First-principles data

We ran HSE06 hybrid DFT on Os2Sb2TeS in P-1 (-1.2% uniaxial strain along [010]) and found that its calculated band gap is 1.29 eV.

When PbHg4S3Se2 in C2/m is calculated with DFT-LDA (remark: doubtful: it includes the strain energy of another functional's geometry), the formation enthalpy is -0.37 eV per atom.

We ran RS-DDH on LiO2Br in P42/ncm (fixed LiO2Cl cell) and found that its calculated band gap is 3.62 eV.

When La2Pt2CuAuZn4 in P-4m2 (uniaxial strain ε = +0.75% along [110]) is calculated with DFT (PBEsol), the calculated band gap is 0.00 eV.

We ran PET-OMat-S (machine-learned potential) on Ti4CoSe8 in C2/m and found that its cell volume per atom is 20.0 Å^3/atom.

When La2Li3AlGa4 in P-4m2 is calculated with PBEsol+D3 (remark: doubtful: it includes the strain energy of another functional's geometry), the formation enthalpy is -0.45 eV per atom.

When B2Al5P7 in R3m is calculated with r2SCAN meta-GGA, the calculated band gap is 1.38 eV.

When Ba3RuFe2Se9 in P-3m1 is calculated with DFT (PBEsol), the DOS near EF (about ±0.4 eV) is 0.978 states/eV per atom, the spin polarisation of the electronic states near the Fermi level is -29.91 % and the largest single-site spin moment (m_max) is 2.775 μB.

When CrNi5Cu2 in I4/mmm is calculated with HSE06 hybrid DFT (remark: doubtful: it relaxed to a cell whose proportions differ from the given one's by over 8%), the DOS near EF (about ±0.2 eV) is 0.269 states/eV per atom, the spin polarisation of the electronic states near the Fermi level is 18.97 % and the largest single-site spin moment (m_max) is 3.426 μB.

When ordered In0.6Al0.4As0.4Sb0.6 in Cm ((001) plane strained biaxially by +2%) is calculated with r2SCAN meta-GGA, the E_strained − E_unstrained is 6.716 meV/atom and the mean in-plane normal stress in the tension-positive convention is 1.767 GPa.

When ordered LaAs0.8Sb0.2 in I4/mmm ((001) plane strained biaxially by +1.5%) is calculated with PET-OMat-S (machine-learned potential), the cell volume per atom is 31.6 Å^3/atom.

We ran HSE06 hybrid DFT on Hf3Ru4Al in R-3m and found that its C33 is 348.7 GPa, its C44 is 121.7 GPa, its νH is 0.279, its vL (polycrystal) is 5.395 km s⁻¹, its shear sound speed (polycrystalline) is 2.987 km s⁻¹ and its Debye temperature from elastic constants is 393.9 K.

We ran OFR2 on β-niobium subcarbide (pressure: 9 GPa) and found that its DOS near EF (about ±0.2 eV) is 0.422 states/eV per atom.

We ran MACE-MPA-0 (machine-learned potential) on PtCo2Ni2Si10 in R3m (remark: without LO-TO splitting) and found that its highest Γ-point phonon frequency is 361 cm^-1.

When tetragonal YNbO4 in I41/a is calculated with DFT-LDA, the cell volume per atom is 11.8 Å^3/atom. Measurements on YNbO4 (C2/c) find a volume of 12.22 Å³/atom (diffraction).

When WCo6Al5 in Cmmm (ferromagnetic order) is calculated with DFT (PBEsol), the DOS near EF (about ±0.4 eV) is 0.558 states/eV per atom, the spin polarisation of the electronic states near the Fermi level is 25.95 % and the largest single-site spin moment (m_max) is 0.568 μB.

When magnesium gallium selenide in R3m is calculated with SevenNet-0 (machine-learned potential), the formation enthalpy is -0.65 eV per atom.

We ran DFT (PBEsol) on ordered FeSn1.25Si0.75 in C2 (fixed Fe4Si3Ge5 cell) (remark: doubtful: the average over energy may be far from the value at the Fermi level itself, and can even change the other way) and found that its DOS near EF (about ±0.4 eV) is 0.380 states/eV per atom.

We ran HSE06+D3(BJ) on C10H18Br2N4S2Sn in P-1 (uniaxial strain ε = -2.4% along [010]) (remark: doubtful: the cells may differ in a second way, such as a distortion that only some of them made, so their differences needn't come from the stated change) and found that its calculated band gap is 4.54 eV.

We ran r2SCAN meta-GGA on ordered In0.5Ga0.375Al0.125As in P-4m2 and found that its cell volume per atom is 25.5 Å^3/atom.

We ran r2SCAN meta-GGA on TaVCN in R-3m and found that its formation enthalpy is -0.88 eV per atom.

We ran mBEEF on Ca4Ag3Ge in R-3m (+1.6% uniaxial strain along [11-20]) and found that its DOS near EF (about ±0.2 eV) is 0.428 states/eV per atom.

When ordered PbZn0.5Hg0.5Te2 in P2/m (pressure: 3 GPa) is calculated with r2SCAN meta-GGA, the DOS near EF (about ±0.2 eV) is 0.235 states/eV per atom.

We ran PET-MAD-S 1.6 (machine-learned potential) on Sc3As2Te in P-3m1 and found that its C44 is 56.67 GPa, its νH is 0.233, its vL (polycrystal) is 5.245 km s⁻¹, its shear sound speed (polycrystalline) is 3.096 km s⁻¹ and its Debye temperature from elastic constants is 363.7 K.